{"formula": "AuBaBH4", "sg": "R3m", "xc": "r2SCAN", "formation enthalpy [eV atom⁻¹]": -0.39}
{"formula": "YF3", "sg": "R-3c", "expt.": "YF3 (Pnma): volume = 11.96 Å³/atom (diffraction)", "xc": "r2SCAN+rVV10", "mean atomic volume [Å3/atom]": 11.9}